How well do first-principles methods describe KZr2(PO4)3 (R-3c)?

Density
- calculated, r2SCAN meta-GGA: 3.15 g/cm³
- expt.: 3.23 g/cm³ (single crystal, directly measured density)
- expt.: 3.22 g/cm³ (single crystal, X-ray density, X-ray diffraction)
- expt.: 3.206 g/cm³ (kosnarite, single crystal, calculated from X-ray cell)
- expt.: 3.194 g/cm³ (kosnarite, single crystal, measured specific gravity)

Volume
- calculated, r2SCAN meta-GGA: 14.82 Å³/atom
- expt.: 14.53 Å³/atom (diffraction)